DFT results

Crystal; Space group; System; measured; Method; Remark; Ionization potential [eV]
WS₂ (tungsten disulphide); P6₃/mmc; two-dimensional (2D) nanosheet, 3 layers; WS2 (R3m): ionisation energy = 5.74 eV (film, 1 layer); PBE+D3(BJ); -; 5.12
2H-CuGaO₂; -; (101̄0) slab, 5.2 Å film; -; r2SCAN+D3(BJ)-ATM; -; 5.01
WSSe; R3m; two-dimensional (2D) nanosheet, 1 layer; -; DFT (PBEsol); doubtful; 5.84
hexagonal diamond silicon; P6₃/mmc; (101̄0) slab, 10.0 Å film, hydrogen-capped; -; DFT (PBE); -; 4.59
Sr₃P₄; Fdd2; (010) slab, 4.3 Å film; -; optB88-vdW; -; 3.43
In5As3Sb2; R3m; (11-20) surface, 8.9 Å film; -; PBE+D3(BJ); -; 4.73
3R-molybdenum disulphide; -; two-dimensional (2D) nanosheet, 1 layer; MoS2 (2H monolayer, P63/mmc): ionisation energy = 6.02 eV (monolayer, UPS); revPBE; -; 5.82
wulfenite (PbMoO4); I41/a; (001) surface, 12.0 Å film; -; DFT (PBE); -; 6.96
Mg₅S₃Se₂; R3m; (112̄0) slab, 8.2 Å film; -; HSE06 hybrid DFT; -; 6.98
AgP₂BiS₆; -; P-site Si (site 1 of 2) in a sheet, 1 in 6; -; HSE06 hybrid DFT; doubtful; 6.80
NbTaO₅; P2₁/m; (010) slab, 3.8 Å film; -; DFT (PBEsol); -; 6.77
In₂TeSe; C2/m; two-dimensional (2D) nanosheet, 2 layers; -; r2SCAN+D3(BJ); -; 5.33
ZrHf₂Se₆; R3̄; two-dimensional (2D) nanosheet, 2 layers; -; PBE+D3(BJ); -; 5.45
InCu₂AlO₄; P3̄m1; (112̄0) slab, 6.2 Å film; -; DFT (PBE); -; 4.72
Ga₅PAs₄; R3m; (112̄0) slab, 4.0 Å film; -; DFT (PBEsol); -; 5.29
Ga₃InAs₄; Cm; (010) slab, 6.1 Å film; -; DFT (PBE); -; 5.20
Pb₂Si₃C₅; C2; (100) slab, 3.7 Å film; -; HSE06@PBE; -; 4.40
TaAlN₂O; Cc; (010) slab, 9.2 Å film; -; vdW-DF-cx; -; 4.97
Pb₃SSe₂; P3̄m1; (112̄0) slab, 4.3 Å film; -; DFT (PBEsol); -; 4.75
CaFCl; P6₃/mmc; (112̄0) slab, 3.9 Å film; -; revPBE; -; 7.97
SnPb₄S₂Te₃; R3̄m; (112̄0) slab, 4.4 Å film; -; DFT (PBEsol); -; 4.75
Zn₃Hg₂S₅; -; (112̄0) slab, about 8 Å thick (on the ordered crystal's own axes), with Te for the outermost S; -; r2SCAN+rVV10; -; 5.76
Cd₃SSe₂; P3̄m1; (101̄0) slab, 6.8 Å film; -; DFT (PBEsol); -; 4.31
BiSeI (bismuth selenoiodide); Pnma; (010) slab, 6.3 Å film; "BiSeI (Pnma): ionisation energy = 6.3 eV (approximate; BiOI contamination observed on sample surface)"; HSE06 hybrid DFT; -; 5.89
stishovite (silicon dioxide); -; (100) slab, 19.0 Å film; SiO2 (amorphous): ionisation energy = 9.4 eV; r2SCAN meta-GGA; -; 8.84
Ge₂SeTe; Pmc2₁; two-dimensional (2D) nanosheet, 1 layer; -; optB88-vdW; doubtful; 4.52
SnPbOF₂; Pmmn; (100) slab, 15.9 Å film; -; PBE+D3; -; 5.93
ZnCl2; Pna21; (010) surface, 11.7 Å film; -; DFT (PBEsol); -; 7.54
AlGa₅N₆; P31m; (101̄0) slab, 4.8 Å film; -; DFT (PBE); -; 5.54
GaSe; P-6m2; sheet, 4 layers; GaSe (P-6m2): ionisation energy = 5.4 eV (ultraviolet photoemission in ultrahigh vacuum); PBE+D3(BJ); -; 5.19
MgZnBr4; C2/m; sheet, 1 layer; -; PBEsol+D3(BJ); -; 7.15
Ba2HfO4; I4/mmm; (001) surface, 13.6 Å film; -; DFT (PBE); -; 3.69